compound	space group	case	method	remark	result	measured
S4TiV	P2/m, no. 10	-	LDA	-	computed VBM–CBM gap 0.00 eV	-
AlCaPdSi2	I-4m2, no. 119	+3.6% equibiaxial strain in (100)	SevenNet-l3i5 (machine-learned potential)	-	volume per atom 18.5 Å^3/atom	-
MgNY3	Pm-3m, no. 221	-	r2SCAN	without LO-TO splitting	highest phonon wavenumber at q = 0 (without LO–TO splitting) 330 1/cm	-
ordered Ba2Si0.5Ge0.5S2Se2	Pm, no. 6	-0.75% uniaxial strain parallel to [010]	DD-RSH-CAM	-	computed VBM–CBM gap 3.89 eV	-
AlGa3N3Sb	Amm2, no. 38	-	PBEsol	-	heat of formation -0.14 eV/atom	-
MoN	P6_3/mmc, no. 194	+2.4% biaxial strain in (10-10), no Poisson relaxation	r2SCAN	-	nearest-neighbor distance averaged over all atoms 2.177 Å; shortest Mo–X distance (X in the first shell) 2.153 Å; longest Mo–neighbour distance in the first coordination sphere 2.262 Å	-
CuHfNiRh	Pmmm, no. 47	+1.6% biaxial strain in (001), no Poisson relaxation	r2SCAN	-	electronic DOS in a window of about ±0.2 eV centered on the Fermi energy 0.258 states/eV per atom; ⟨v_F⟩ 3.240 10⁵ m/s; E(ε) − E(0) 9.639 meV atom⁻¹; mean in-plane stress (negative in compression) 6.720 GPa	-
Bi2O2Se	I4/mmm, no. 139	-	PET-MAD-S 1.6 (machine-learned potential)	-	lowest q = 0 optical phonon frequency ν_opt (minus sign if imaginary) 40.29 1/cm	-
InN4Sc2Y	P4mm, no. 99	-	GW (G0W0@r²SCAN)	-	computed smallest direct gap 1.392 eV	-
Ga2HfPt4Y	P-6m2, no. 187	-	MS2	-	electronic DOS in a window of about ±0.2 eV centered on the Fermi energy 0.475 states/eV per atom	-
Cd3Cs2S8Zr2	P-1, no. 2	-	MACE-MPA-0+D3(BJ) (machine-learned potential)	-	volume per atom 29.3 Å^3/atom	-
chalcopyrite AgSe2Tl	I-42d, no. 122	-	PBEsol	-	C44 19.02 GPa; Poisson's ratio (Voigt–Reuss–Hill average) 0.381; v_L (polycrystal) 3.118 km/s; polycrystalline shear wave velocity 1.367 km/s; Debye temperature from elastic wave velocities 150.6 K	-
Ca2H5Ir	I4mm, no. 107	-	PBEsol	-	Debye temperature from elastic wave velocities 405.9 K	-
AuNNiSr2	P4/mmm, no. 123	-	LDA	-	heat of formation -0.76 eV/atom	-
Hf2S4Se4TaV	C2/m, no. 12	-	LDA	-	electronic DOS in a window of about ±0.4 eV centered on the Fermi energy 0.439 states/eV per atom; spin polarization around the Fermi energy 46.79 %; maximum site-projected spin moment 1.443 μB	-
AlSiTe3	C2/m, no. 12	-	r²SCAN+rVV10	-	lowest q = 0 optical phonon frequency ν_opt (minus sign if imaginary) 67.71 1/cm	-
GeNaP	R3m, no. 160	-	PET-OMat-S (machine-learned potential)	-	lowest q = 0 optical phonon frequency ν_opt (minus sign if imaginary) 102.1 1/cm; average lattice thermal conductivity at room temperature 5.752 W/(m K); lattice thermal conductivity κ_⊥ (normal to c) at room temperature 7.682 W/(m K); lattice contribution to the c-axis thermal conductivity at room temperature 1.893 W/(m K); Tr(κ_L)/3 at room temperature with zero isotopic mass variance 6.038 W/(m K)	-
AlCuZr2	Pmmm, no. 47	-	PBEsol	-	heat of formation -0.27 eV/atom	-
C2NZr3	P-3m1, no. 164	-	r²SCAN+SOC	-	electronic DOS in a window of about ±0.2 eV centered on the Fermi energy 0.167 states/eV per atom	-
Cu4PdSr	P-6m2, no. 187	-	HSE12s	-	volume per atom 17.1 Å^3/atom	-
Mg4ZnCd3In4	P-43m	-	HSE12s	-	volume per atom 24.8 Å^3/atom	-
As2CaLaPd2	P-3m1, no. 164	-	PBEsol	-	electronic DOS in a window of about ±0.2 eV centered on the Fermi energy 0.313 states/eV per atom	-
Mg3SnTe4	P4/mmm, no. 123	-	vdW-DF	-	C44 25.34 GPa; Poisson's ratio (Voigt–Reuss–Hill average) 0.223; v_L (polycrystal) 4.043 km/s; polycrystalline shear wave velocity 2.414 km/s; Debye temperature from elastic wave velocities 255.3 K	-
ordered CuGa0.5Al0.5S1.5Se0.5	P1, no. 1	-	r2SCAN	-	hole effective mass (harmonic mean over directions) 0.554 m_0	-
CdInGaTe2S2	P1	-	PBEsol	doubtful	static k value 12.1	-
Al3P2As	C2/m	-	PET-OMAD-S (machine-learned potential)	-	volume per atom 21.9 Å^3/atom	-
AuCa2Pd	Fm-3m, no. 225	-0.5% equibiaxial strain in (110)	PBEsol	without LO-TO splitting	highest phonon wavenumber at q = 0 (without LO–TO splitting) 218 1/cm	-
O2Pb	C2/m, no. 12	-	LDA	doubtful: it includes the strain energy of another functional's geometry	heat of formation -1.15 eV/atom	O2Pb (plattnerite, P42/mnm): formation enthalpy = -277.4 kJ/mol (298.15 K)
Al5As6In2Sb	R3m, no. 160	-	MACE-MPA-0+D3(BJ) (machine-learned potential)	-	volume per atom 24.8 Å^3/atom	-
GaInS3	Cmc2_1, no. 36	+0.75% equibiaxial strain in (010)	r²SCAN+D3(BJ)	-	lattice constant a 3.791 Å; b 19.11 Å; c lattice constant 6.201 Å; crystal density 4.150 g/cm3; nearest-neighbor distance averaged over all atoms 2.333 Å; shortest Ga–X distance (X in the first shell) 2.237 Å	GaInS3 (Cmc21): a = 3.811, b = 19.06, c = 6.194 Å (on the paper's own axes)
alpha-BLi3N2	-	external pressure of 5 GPa	PET-OMat-S (machine-learned potential)	without LO-TO splitting	highest phonon wavenumber at q = 0 (without LO–TO splitting) 1726 1/cm	-
Be2Hg4TeSe5	Cm	-3% biaxial strain in the (001) plane	PBE0	-	computed smallest direct gap 1.683 eV	-